KLaSTe (R3m) by PET-MAD-S 1.6 (machine-learned potential) => cell volume per atom 34 Å^3/atom
Sc3ZnAl2 (P4/mmm), ε_biax = +1.5% in the (110) plane by SCAN+rVV10 => cell volume per atom 19 Å^3/atom
SiSn (P-6m2), +2% biaxial strain in the (0001) plane by PET-OMAD-S (machine-learned potential) => cell volume per atom 28 Å^3/atom
Ba2YAg5S6 (C2/m), ε_biax = -0.5% in the (010) plane by PET-MAD-S 1.6 (machine-learned potential) => cell volume per atom 23 Å^3/atom
HfMoC (P31m) by DFT (PBEsol) => cell volume per atom 14 Å^3/atom
Hg2Ag3 (C2/m) by MACE-MPA-0 (machine-learned potential) => cell volume per atom 20 Å^3/atom
SrMg2AsP (P-3m1), 2/2 superlattice by DFT (PBEsol) => cell volume per atom 24 Å^3/atom
ZrAgAl (P-6m2), uniaxial strain ε = +1.5% along [0001] by hybrid DFT (HSE06) => cell volume per atom 19 Å^3/atom
La6As2PSb3 (C2/m) by DFT (PBEsol) => cell volume per atom 31 Å^3/atom
MgZn2O3 (P-3m1) by SevenNet-l3i5 (machine-learned potential) => cell volume per atom 10 Å^3/atom
Ca3La2 (R-3m), at 6 GPa by PET-OMat-S (machine-learned potential) => cell volume per atom 32 Å^3/atom
HfZr3CN3 (Pm-3m) by DFT (PBEsol) => cell volume per atom 12 Å^3/atom
V2Te (I4/mmm) by MS2 => cell volume per atom 16 Å^3/atom
Si (Cmcm) by hybrid DFT (HSE06) => cell volume per atom 15 Å^3/atom; vs observed: Si (Fd-3m): volume = 20.02 Å³/atom (298 K, diffraction)
thortveitite-type Sc2Ge2O7 (C2/m), ε_biax = -1.5% in the (100) plane by MACE-MPA-0 (machine-learned potential) => cell volume per atom 13 Å^3/atom
CaWS4 (I41/a) by vdW-DF3-opt1 => cell volume per atom 23 Å^3/atom
ordered GaP0.4As0.4Sb0.2 (I-4m2) by SOGGA => cell volume per atom 22 Å^3/atom
InO (I4/mmm) by mBEEF => cell volume per atom 18 Å^3/atom
ordered Mg0.5Hg0.25Zn0.25Te (Pmm2), ε_biax = +1.6% in the (100) plane by DFT (r2SCAN) => cell volume per atom 33 Å^3/atom
ordered AgGa0.5Al0.5O2 (Pmma) by SG4 => cell volume per atom 11 Å^3/atom
AgCu3 (Pmmm) by DFT-LDA => cell volume per atom 12 Å^3/atom
K2NiF4-type Sr2VO4, ε_biax = +1.6% in the (100) plane by DFT (PBEsol) => cell volume per atom 13 Å^3/atom; vs observed: unstrained Sr2VO4 (I4/mmm): volume = 13.22 Å³/atom (diffraction)
ordered Cd0.25Zn0.75Se0.5Te0.5 (Pm), ε_biax = -1.2% in the (010) plane by Stillinger-Weber (force field) => cell volume per atom 26 Å^3/atom
MgPtAgIn (F-43m) by hybrid DFT (HSE06) => cell volume per atom 18 Å^3/atom
In3Ga3AlAs7 (R3m) by DFT (PBEsol) => cell volume per atom 25 Å^3/atom
BaMgAu2Ga (I-4m2) by PET-OMat-S (machine-learned potential) => cell volume per atom 25 Å^3/atom
RbAuS2 (P4/mbm) by PBEsol+D3(BJ) => cell volume per atom 24 Å^3/atom
BiSeO (I4/mmm), +1% uniaxial strain along [001] by DFT (PBEsol) => cell volume per atom 20 Å^3/atom
Pd2AgSb (Fm-3m) by DFT (r2SCAN) => cell volume per atom 17 Å^3/atom
Li2SrSnTe2Se2 (Fmm2) by DFT (PBEsol) => cell volume per atom 27 Å^3/atom
Cs2K2OI2 (I4/mmm) by SCAN => cell volume per atom 40 Å^3/atom
Ti2WIn (P4/mmm), uniaxial strain ε = +3% along [110] by HSE03+SOC => cell volume per atom 18 Å^3/atom